orthorhombic intermetallic MnIr [Pmma, orthorhombic] by HSE06 (remark: not the ground state; doubtful) -> density of electronic states g(E) within roughly 0.2 eV on either side of the Fermi level 0.530 states/eV per atom, avg. Fermi velocity vF 5.332 10⁵ m/s
rhombohedral copper sulfide (Cu3S2) [R32, rhombohedral] by LDA -> density of electronic states g(E) within roughly 0.2 eV on either side of the Fermi level 0.969 states/eV per atom
monoclinic intermetallic Sr2Ag3In [Cm, monoclinic], pressurized to 3 GPa by PBEsol -> density of electronic states g(E) within roughly 0.2 eV on either side of the Fermi level 0.576 states/eV per atom
tetragonal lanthanum rhodium arsenide (LaRhAs) [I41md, tetragonal] by HISS -> density of electronic states g(E) within roughly 0.2 eV on either side of the Fermi level 0.373 states/eV per atom
cubic intermetallic La3CoSn [Pm-3m, cubic], -0.8% (111) biaxial strain by HISS+SOC -> density of electronic states g(E) within roughly 0.2 eV on either side of the Fermi level 0.572 states/eV per atom, E_strain 1.398 meV per atom, mean biaxial stress (tension positive) -0.954 GPa
tetragonal VGeO4 [I-4, tetragonal], uniaxial strain ε = -1% along [001] by PBEsol+SOC -> density of electronic states g(E) within roughly 0.2 eV on either side of the Fermi level 0.447 states/eV per atom, highest spin moment of any atom 0.901 Bohr magnetons, maximum absolute local orbital moment 0.039 Bohr magnetons
tetragonal intermetallic Ti3Pd5 [P4/mmm, tetragonal], +1.6% (110) biaxial strain by BEEF-vdW -> density of electronic states g(E) within roughly 0.2 eV on either side of the Fermi level 0.859 states/eV per atom, E_strain 6.408 meV per atom, mean biaxial stress (tension positive) 4.020 GPa
tetragonal intermetallic YZnSn2 [P4/nmm, tetragonal] by PBEsol -> density of electronic states g(E) within roughly 0.2 eV on either side of the Fermi level 0.412 states/eV per atom
Sc5Au [C2/m] by SOGGA (remark: doubtful: the average over energy may be far from the value at the Fermi level itself, and can even change the other way) -> density of electronic states g(E) within roughly 0.2 eV on either side of the Fermi level 1.360 states/eV per atom
SrHg2In2 [I4/mmm] by r2SCAN -> density of electronic states g(E) within roughly 0.2 eV on either side of the Fermi level 0.356 states/eV per atom
tetragonal intermetallic Ta7Ir [I4/mmm, tetragonal] by HSE03 -> density of electronic states g(E) within roughly 0.2 eV on either side of the Fermi level 0.616 states/eV per atom
tetragonal intermetallic Zr2Nb2Zn [I4/mmm, tetragonal] by HSE06 -> density of electronic states g(E) within roughly 0.2 eV on either side of the Fermi level 0.974 states/eV per atom
PtLiZn [I4mm] by HSE06 -> density of electronic states g(E) within roughly 0.2 eV on either side of the Fermi level 0.198 states/eV per atom, avg. Fermi velocity vF 9.472 10⁵ m/s
orthorhombic intermetallic AgCuAl6 [Cmmm, orthorhombic] by rSCAN -> density of electronic states g(E) within roughly 0.2 eV on either side of the Fermi level 0.285 states/eV per atom
tetragonal hafnium gallium antimonide (Hf2GaSb3) [P-4m2, tetragonal], pressurized to 6 GPa by LDA -> density of electronic states g(E) within roughly 0.2 eV on either side of the Fermi level 0.327 states/eV per atom
Mo, uniaxial strain ε = +1.5% along [001] by r2SCAN -> density of electronic states g(E) within roughly 0.2 eV on either side of the Fermi level 0.574 states/eV per atom, avg. Fermi velocity vF 8.186 10⁵ m/s, ħω_p (directional average) 8.595 eV, unscreened plasma energy in the basal plane 8.607 eV, c-axis Drude plasma frequency 8.573 eV, ρ0λ averaged over transport directions 6.279 10⁻¹⁶ Ω m²; vs measured: Mo (Im-3m): product of resistivity and mean free path 6.2 10⁻¹⁶ Ω m² (film, 295 K, by Fuchs' model, Fuchs-Sondheimer fit of resistivity against thickness); unstrained Mo (Im-3m): plasma energy 5.78 eV (from infrared Drude fit, optical), plasma energy 7.5 eV, plasma energy 7.46 eV (Drude fit by eye to infrared optical constants)
TaVSn2 [I4mm], at 3 GPa by PBEsol -> density of electronic states g(E) within roughly 0.2 eV on either side of the Fermi level 0.826 states/eV per atom, avg. Fermi velocity vF 3.218 10⁵ m/s
cubic intermetallic MnCu4In [F-43m, cubic], uniaxial strain ε = +3% along [110] by WC -> density of electronic states g(E) within roughly 0.2 eV on either side of the Fermi level 0.314 states/eV per atom, electron spin polarization in an energy window around EF 32.51 %, highest spin moment of any atom 3.991 Bohr magnetons; vs measured: unstrained MnCu4In (P63mc): ordered moment 4.5 μB (for Mn, at 22 K, by neutron diffraction)
tetragonal yttrium ruthenium indium carbide (YRu2In2C) [P4/mmm, tetragonal] by BLYP -> density of electronic states g(E) within roughly 0.2 eV on either side of the Fermi level 0.562 states/eV per atom
orthorhombic iridium silicide (Ir5Si) [Cmmm, orthorhombic] by HSE06 -> density of electronic states g(E) within roughly 0.2 eV on either side of the Fermi level 0.545 states/eV per atom
tetragonal ScInOSe2 [P4/nmm, tetragonal] by r2SCAN -> density of electronic states g(E) within roughly 0.2 eV on either side of the Fermi level 0.277 states/eV per atom
trigonal intermetallic CoAuIn3 [P3m1, trigonal], pressurized to 6 GPa by v2-sregTM -> density of electronic states g(E) within roughly 0.2 eV on either side of the Fermi level 0.333 states/eV per atom
trigonal TaCr2SiC4 [P3m1, trigonal], pressurized to 4.5 GPa by HSE12s -> density of electronic states g(E) within roughly 0.2 eV on either side of the Fermi level 0.125 states/eV per atom, electron spin polarization in an energy window around EF 81.50 %, highest spin moment of any atom 2.564 Bohr magnetons
orthorhombic BaSbAs [Cmmm, orthorhombic], pressurized to 4.5 GPa by MVS (remark: doubtful) -> density of electronic states g(E) within roughly 0.2 eV on either side of the Fermi level 0.281 states/eV per atom